DFT results

When orthorhombic FOSb (space group Aem2) is calculated with DFT-HSE06, the calculated bandgap is 4.37 eV. When monoclinic F2O3P4Si2 (space group P21) is calculated with DFT-HSE06, the calculated bandgap is 1.70 eV. We ran DFT-HSE06 on Hg3SnF6 (space group R-3) and found that its calculated bandgap is 2.99 eV. We ran DFT-HSE06 on rhombohedral NaO2Ta (space group R3m) and found that its calculated bandgap is 2.37 eV. We ran DFT-HSE06 on monoclinic Bi3Br3S (space group C2/m) and found that its calculated bandgap is 0.62 eV. When monoclinic O5SiSrTi (space group C2/c) is calculated with GW (G0W0 from r2SCAN), the calculated bandgap is 5.20 eV. When monoclinic CaMgN4Zr2 (space group P2/m) is calculated with DFT-r2SCAN, the calculated bandgap is 1.06 eV. In the lab, Al2Se4Zn (I-4) shows a band gap of 3.52 eV (13 K, optical energy gap). We ran DFT-HSE06 on cubic Al2Se4Zn (space group Fd-3m) and found that its calculated bandgap is 2.49 eV.